Calculated properties

Crystal  Space group  System  lab value  Functional  Remark  Volume [A^3/atom]
MgSn2As2  R-3m  -  -  HSE  -  24.1
V₂MoO₈  Cmm2, No. 35  uniaxial strain ε = +1.5% along [100]  unstrained V2MoO8 (Cmm2): volume 13.18 Å³/atom (diffraction)  r²SCAN  -  13.0
PbZn₄S₃Se₂  C2/m, No. 12  -  -  r²SCAN  -  19.9
LaZnAl  P6₃mc, No. 186  -  -  GGA-PBEsol  -  23.0
CaAu₄P₂  R3̄m, No. 166  -  -  vdW-DF3-opt2  -  18.7
Na₂H₄InO₄F  P4/nmm, No. 129  -  -  HSE  -  12.7
Ta2Ti3  C2/m  -  -  MACE-MPA-0 (machine-learned potential)  doubtful: it relaxed to a cell whose proportions differ from the given one's by over 8%  17.6
Sc₄CdCu₂Zn  R3̄m, No. 166  -1.5% biaxial strain parallel to (0001)  -  PET-OMat-S (machine-learned potential)  -  18.5
CoSi  C2/m, No. 12  -  -  r²SCAN  -  11.5
Sc₈AsP₅S₂  Immm, No. 71  -  -  HSE  -  18.6
BiIn₂FeO₆  R3, No. 146  -  -  HSE  not the ground state  12.9
RbAgRuCl₆  P312, No. 149  -  -  r²SCAN  -  30.2